CaLaIr₄As₄ [P4/mmm], +4.5% (001) biaxial strain by DFT-r2SCAN → volume 20 A^3/atom
SrSc2FeO6 [R-3] by DFT-HSE06 → volume 12 A^3/atom
AlTi₂C [Cmmm] by DFT-PBEsol → volume 14 A^3/atom
B19 VPt, at p = 5 GPa by DFT-PBEsol → volume 14 A^3/atom [experiment: VPt (P4/mmm) at ambient pressure: volume = 14.08 Å³/atom (diffraction)]
Pd₄AsN₇ [R3] by DFT-PBEsol → volume 11 A^3/atom
MgHg₂ZnTe₄ [R3m] by PET-OMat-S (machine-learned potential) → volume 34 A^3/atom
SrCaTi2O6 [Pmn21] by SevenNet-0 (machine-learned potential) → volume 12 A^3/atom
ramsdellite TiO₂ [Pnma] by DFT-r2SCAN → volume 11 A^3/atom [experiment: volume = 11.43 Å³/atom (diffraction)]